{"formula": "Sc₂OCl₂", "sg": "R-3m", "xc": "r2SCAN+rVV10", "transparency bandwidth above the lowest plasmon energy [eV]": 0.41, "spectral bandwidth of optical hyperbolicity [eV]": 0.09, "C* (CIE L*C*h)": 14, "L* value": 53, "CIELAB a*": -2, "CIELAB b*": 14}
{"formula": "NbS2Br2", "sg": "C2/m", "xc": "r2SCAN+rVV10", "static relative permittivity": 6.4}
{"formula": "Sr₂CdAs₂", "sg": "Cmc2₁", "xc": "HSE06", "theoretical lowest direct bandgap [eV]": 1.20, "ρ_calc [g/cm3]": 5.01, "E_compound − E_competing phases [meV atom⁻¹]": -76}
{"formula": "orthorhombic perovskite rubidium niobate", "xc": "PBEsol", "volume [Å³/atom]": 13.5, "measured": "volume 13.63 Å³/atom (300 K, diffraction)"}
{"formula": "Li₂SnGeO₄", "sg": "Cm", "xc": "PBEsol", "volume [Å³/atom]": 12.1}
{"formula": "HfAuAl", "sg": "Pnma", "xc": "r2SCAN", "remark": "the magnetic order is undecided", "magnetic moment per atom [μB/atom]": 0.00}
{"formula": "Sr₄Pb₄TeBr₁₄", "sg": "Imm2", "xc": "HSE06 with spin-orbit coupling", "Rashba spin-orbit coupling parameter at the bottom of the conduction band in HSE06 [eV Å]": 0.58, "fraction of the CBM spin texture along a single axis (HSE06) [%]": 100, "HSE06 overall share of conduction-band-edge spins along a single axis [%]": 100, "valence-band-edge valley splitting calculated with HSE06 [meV]": 0.000, "Eg^dir − Eg (HSE06+SOC) [eV]": 0.05}
{"formula": "Ba₂Pt₂I", "sg": "P6₃/mmc", "xc": "r2SCAN+rVV10", "largest principal value of the plasma frequency tensor [eV]": 2.79, "plasma frequency anisotropy ωp,mid/ωp,min": 3.1}
{"formula": "SrPt2Si2", "sg": "P4/nmm", "xc": "r2SCAN", "E_form [eV atom⁻¹]": -0.97}
{"formula": "Cu₄PS", "sg": "R-3m", "xc": "r2SCAN", "theoretical bandgap energy [eV]": 0.00}
{"formula": "shandite-type Ni₃Sn₂S₂", "xc": "r2SCAN", "E_form [eV atom⁻¹]": -0.39}
{"formula": "CaInN", "sg": "Cmcm", "xc": "r2SCAN+rVV10", "magnetic moment per atom [μB/atom]": 0.00}